Measurements on URu2Si2 (I4/mmm) find a highest zone-centre phonon of 429.1 cm⁻¹ (body-centred tetragonal, single crystal, inelastic neutron scattering). Calculations on URu2Si2 (space group I4/mmm) with BLYP (remark: without LO-TO splitting) yield a highest-frequency Γ mode without LO–TO splitting of 382 1/cm.
In experiments on LaSe (Fm-3m), the volume is 27.65 Å³/atom (diffraction). With PBE0, we obtain for rock salt LaSe (space group Fm-3m, No. 225) a V/N of 28.0 Å³ per atom.
Calculations on full-Heusler GaNbNi2 with r²SCAN+rVV10 yield a cohesive energy of 5.27 eV atom⁻¹.
Calculations on Heusler InTiPd2 with vdW-DF3-opt2 yield a V/N of 16.4 Å³ per atom.
With PBEsol, harmonic, on the crystal relaxed again in that, we obtain for wolframite WNiO4 a highest zone-center phonon frequency with LO-TO splitting of 823 1/cm.
Calculations on dhcp La (space group P6_3/mmc, No. 194) with r²SCAN+D3 yield a total magnetic moment per atom of 0.00 Bohr magnetons per atom.
With PBE0, we obtain for rock salt CaTe a calculated smallest direct band-gap energy Eg,dir of 4.22 eV.
As measured, MgO (Fm-3m) has a zone-centre LO phonon of 725 cm⁻¹ (295 K, from zero of dielectric function, infrared reflectivity fit). With LDA, we obtain for magnesium oxide (MgO) (space group Fm-3m, No. 225) a highest zone-center phonon frequency with LO-TO splitting of 715 1/cm and an ωLO(Γ) of 715 1/cm.
In the lab, ScGdO3 (Pnma) shows a volume of 12.47 Å³/atom (diffraction). Calculations on perovskite ScGdO3 with BEEF-vdW yield a V/N of 12.9 Å³ per atom.
When CdCO3 (R-3c) is measured, the volume is 11.39 Å³/atom (diffraction). Calculations on calcite-type CdCO3 with GGA-PBE yield a V/N of 12.0 Å³ per atom.
With r²SCAN+U, we obtain for hübnerite (WMnO4) (remark: in its own antiferromagnetic order) a total magnetic moment per atom of 0.00 Bohr magnetons per atom.
Measurements on In2ZnTe4 (I-4) find a = 6.122, c = 12.24 Å (defect chalcopyrite, 298 K). Calculations on defect chalcopyrite In2ZnTe4 with revPBE+D3 yield a cell length a of 6.095 Å and a lattice constant c of 12.172 Å.